Calculated properties

When Cr5Ge3 [I4/mcm] is calculated with LDA, the lattice constant a is 9.121 Å and the lattice constant c is 4.600 Å. In experiments on it, a = 9.413, c = 4.78 Å (Cr5Si3 type).
When ZrSi2 [Cmcm] is calculated with r2SCAN0, the bulk modulus is 140 GPa.
When uranium dioxide [Fm3̄m] is calculated with r2SCAN+U, the volume is 14 Å³ per atom. As measured, UO2 (Fm-3m) has a volume of 13.63 Å³/atom (diffraction).
We ran PBEsol on CdYb₂S₄ thiospinel and found that its lattice constant a is 11.015 Å. Experiment gives it a = 11.04 Å (spinel).
We ran vdW-DF-cx on 1T-tin disulfide and found that its calculated least direct gap is 1.76 eV. In experiments on SnS2 (P-3m1), the smallest direct gap is 2.88 eV (optical measurement).
When cubic aluminum phosphide (structure from r2SCAN relaxation) is calculated with QSGW with the vertex, the calculated least direct gap is 4.37 eV. When it is measured, the smallest direct gap is 3.55 eV (300 K).
We ran HSE06 on CdK₃B₅O₁₀ [P2₁/c] (remark: it relaxed far from the starting structure) and found that its calculated least direct gap is 5.49 eV.
When cubic thallium iodide is calculated with revPBE (remark: negative for an imaginary frequency, so the structure is unstable in this method; without LO-TO splitting), the highest zone-center phonon is -21 cm⁻¹. In experiments on it, the zone-centre TO phonon is 52 cm⁻¹ (CsCl type).
When α-manganese(II,III) oxide is calculated with PBEsol, the spin moment of Mn is 3.63 μB. In the lab, Mn3O4 (I41/amd) shows an ordered moment of 4.2 μB (give or take 0.1, for Mn²⁺ on the tetrahedral site, the largest, at 10 K, by neutron diffraction, on a powder of the natural mineral).
We ran MS2 on Ba₆SbB₃S₁₂ [P2₁/c] and found that its lattice constant a is 12.975 Å, its lattice constant b is 21.166 Å, its lattice constant c is 8.449 Å and its cell angle β is 101.81 degrees.
When B2 AuEr is calculated with LAK, the volume is 23 Å³ per atom. In the lab, it shows a volume of 21.94 Å³/atom (diffraction).
When CsPbI2Br [Pnma] (on the r2SCAN+rVV10 structure) is calculated with LC-ωPBE, the calculated band gap is 6.4 eV.
When rubidium tetrachlorocuprate [Cmce] is calculated with PBE0, the magnetic moment is 0.1 μB per atom.
We ran HSEsol on marcasite iron ditelluride [Pnnm] and found that its magnetic moment is 0.0 μB per atom.
When 2H-tungsten diselenide is calculated with HSE06, the calculated least direct gap is 2.06 eV. As measured, WSe2 (P63/mmc) has a smallest direct gap of 1.71 eV (2H, 77 K, A exciton transition energy, exciton binding not added).
When AlB2-type vanadium diboride [P6/mmm] is calculated with revTPSS, the lattice constant a is 2.983 Å and the lattice constant c is 2.993 Å. As measured, it has a = 3, c = 3.05 Å (AlB2 type, approximate).
We ran SCAN on FeB-type LaSi [Pnma] and found that its lattice constant a is 8.463 Å, its lattice constant b is 3.999 Å and its lattice constant c is 6.063 Å. In the lab, it shows a = 8.392, b = 3.999, c = 6.062 Å (X-ray diffraction, on the paper's own axes).
When mercuric chloride [Pnma] is calculated with r2SCAN+D3, the volume is 27 Å³ per atom. Measurements on HgCl2 (Pnma) find a volume of 27.37 Å³/atom (diffraction).
When CdDyCsSe₃ [Cmcm] is calculated with SCAN, the lattice constant a is 4.251 Å, the lattice constant b is 16.063 Å and the lattice constant c is 11.087 Å. Measurements on it find a = 4.242, b = 15.827, c = 11.083 Å (153 K, diffraction, on the paper's own axes).
When mullite-type Ga₄Bi₂O₉ is calculated with HSEsol, the bulk modulus is 107 GPa. Measurements on Ga4Bi2O9 (Pbam) find a bulk modulus of 102 GPa (synchrotron powder XRD in diamond anvil cell).
When AlNaGe [P4/nmm] is calculated with BLYP, the lattice constant a is 4.264 Å and the lattice constant c is 7.489 Å. Experiment gives it a = 4.164, c = 7.427 Å (diffraction).
When zirconium silicon sulfide [P4/nmm] is calculated with r2SCAN, harmonic (remark: without LO-TO splitting), the highest zone-center phonon is 345 cm⁻¹. Experimentally, ZrSiS (P4/nmm) has a highest zone-centre phonon of 347 cm⁻¹ (tetragonal PbFCl-type, single crystal, 300 K, Raman spectroscopy).
We ran r2SCAN+U on spessartine garnet Al₂Mn₃Si₃O₁₂ and found that its calculated least direct gap is 4.45 eV.
When AlNb₄C₃ MAX phase is calculated with PBEsol, the lattice constant a is 3.121 Å and the lattice constant c is 24.132 Å. In the lab, it shows a = 3.13, c = 24.121 Å (powder, X-ray diffraction).
When CuSe₃Br [Pmna] is calculated with optB86b-vdW, the isotropic shear modulus is 13.0 GPa, the isotropic Young's modulus is 32.8 GPa, the isotropic Poisson's ratio is 0.265, the elastic constant C11 is 74.1 GPa, the elastic constant C12 is 12.1 GPa and the elastic constant C13 is 23.1 GPa.
We ran RPBE on NaMgF3 [Pnma] and found that its formation energy is -3.1 eV per atom. As measured, it has a formation enthalpy of -1702 kJ/mol (powder, 298 K, precipitation calorimetry).
When rock-salt lead telluride is calculated with RPBE, the formation energy is -0.4 eV per atom. Measurements on it find a formation enthalpy of -70.7 kJ/mol (298 K).
We ran PBE0 on PdCs₂Se₈ [I4₁/acd] and found that its volume is 35 Å³ per atom.
We ran evGW0 on OsSb2 [Pnnm] (on the r2SCAN structure) and found that its calculated least direct gap is 1.12 eV.
When VNaSi₂O₆ [C2/c] is calculated with PBE+D3, the elastic constant C33 is 258 GPa, the elastic constant C44 is 58.6 GPa and the elastic constant C66 is 92.8 GPa.
When C15 Cr₂Zr is calculated with RPBE, the volume is 15 Å³ per atom. In experiments on Cr2Zr (Fd-3m), the volume is 15.65 Å³/atom (diffraction).
When thorium dioxide [Fm3̄m] is calculated with HSE06+D3, the calculated least direct gap is 6.25 eV. As measured, it has a band gap of 5.4 eV (fluorite (cubic), single crystal, spectroscopic ellipsometry).